C2H8MgN2O4S2 [P21/c], at 8 GPa by SevenNet-l3i5+D3(BJ) (machine-learned potential) -> volume 8.7 Å³/atom [measured: C2H8MgN2O4S2 (P21/c) at ambient pressure: volume = 12.83 Å³/atom (diffraction)]
Ge3S4Te2 [P3m1] by rev-vdW-DF2 -> volume 22.3 Å³/atom